Calculations on Ir with r²SCAN+D4 yield a lattice constant a of 3.835 Å. When it is measured, a = 3.84 Å (fcc, 298 K).
Calculations on A15 V3Ge with PBE yield an energy of formation of -0.33 eV per atom. In the lab, it shows a formation enthalpy of -141.2 kJ/mol (cubic, 298 K).
With rev-vdW-DF2, we obtain for Pb3O4 [P42/mbc] a lattice constant a of 8.904 Å and a lattice constant c of 6.721 Å. In experiments on it, a = 8.815, c = 6.565 Å (minium).
Calculations on CuAl2-type Mn2B with RPBE (remark: in its own antiferromagnetic order) yield a net moment of 0.00 μB per atom.
With vdW-DF-cx, we obtain for Mg10Si3O14(OH)4 [Pnn2] a volume of 9.0 Å³ per atom. Experiment gives it a volume of 8.94 Å³/atom (diffraction).
With BLYP, we obtain for Fe14Y2B [P4_2/mnm] a lattice constant a of 8.828 Å and a lattice constant c of 12.045 Å. Experiment gives Fe14Y2B (P42/mnm) a = 8.75, c = 12.04 Å (tetragonal, X-ray diffraction).
With B3LYP, we obtain for RbCaF3 [Pm-3m] an energy of formation of -3.73 eV per atom.
Calculations on TaGa3Ca3Si2O14 [P321] with r²SCANh yield a lattice constant a of 8.091 Å and a lattice constant c of 4.970 Å. When it is measured, a = 8.098, c = 4.977 Å (single crystal, 100 K, single-crystal X-ray diffraction).
With r²SCAN+rVV10, we obtain for kesterite ZnCu2GeS4 a cohesive energy of 3.86 eV per atom.
With revTPSS, we obtain for YCd4O10B3 [Cm] a volume of 12.0 Å³ per atom. As measured, it has a volume of 11.94 Å³/atom (293 K, diffraction).
Calculations on rock-salt BaO [Fm-3m] with revPBE+D3 yield a volume of 21.3 Å³ per atom.
With HSE06+D3, we obtain for NdPO4 [P2_1/c] an isotropic shear modulus of 65.5 GPa, an isotropic Young's modulus of 168 GPa, an isotropic Poisson's ratio of 0.286, an elastic constant C11 of 281 GPa, an elastic constant C12 of 72.5 GPa and an elastic constant C13 of 76.8 GPa. As measured, it has a shear modulus of 61 GPa (polycrystal) and a Young's modulus of 164 GPa (polycrystal).
With MS2, we obtain for NaNO2 [Imm2] a theoretical band gap of 2.98 eV. As measured, NaNO2 (Imm2) has an optical gap of 3.14 eV (293 K).
Calculations on rock-salt RbCl [Fm-3m] with r²SCANh yield a theoretical band gap of 6.25 eV. Experimentally, it has a band gap of 8.35 eV (NaCl structure).
With MS2, we obtain for cubic CoSe2 [Pa-3] a volume of 16.7 Å³ per atom. When it is measured, the volume is 16.76 Å³/atom (diffraction).
Calculations on CaZn2P2 [P-3m1] with rVV10 yield an energy of formation of -0.72 eV per atom.
Calculations on Nb2CaO6 [Pbcn] with r2SCAN yield a cohesive energy of 6.66 eV per atom.
Calculations on Cu12Sb4S13 tetrahedrite with vdW-DF-cx yield a lattice constant a of 10.232 Å. Experimentally, it has a = 10.327 Å (tetrahedrite, 298 K, X-ray diffraction).
With LAK, we obtain for full-Heusler FeCo2Ge a net moment of 1.50 μB per atom. Measurements on FeCo2Ge (Fm-3m) find a saturation moment per atom of 1.425 μB (full-Heusler).
With HLE17, we obtain for Na3VB6O13 [P212121] (on the r2SCAN structure) a theoretical band gap of 3.50 eV.
Calculations on In6S7 [P2_1/m] with optB88-vdW yield a lattice constant a of 9.220 Å, a lattice constant b of 3.939 Å, a lattice constant c of 17.364 Å and a cell angle β of 101.89 degrees. Experimentally, In6S7 (P21/m) has a = 9.088 Å (on the paper's own axes).
With r²SCANh, we obtain for ReCl3 [R-3m] a lattice constant a of 10.252 Å and a lattice constant c of 21.837 Å. When it is measured, a = 10.27, c = 20.37 Å.
Calculations on Fe2Mo3O8 [P63mc] with PBE (remark: in its own antiferromagnetic order) yield a net moment of 0.00 μB per atom.
With r²SCAN-L, we obtain for α-Pt2Si a lattice constant a of 3.965 Å and a lattice constant c of 6.019 Å. In the lab, Pt2Si (I4/mmm) shows a = 3.948, c = 5.963 Å (diffraction).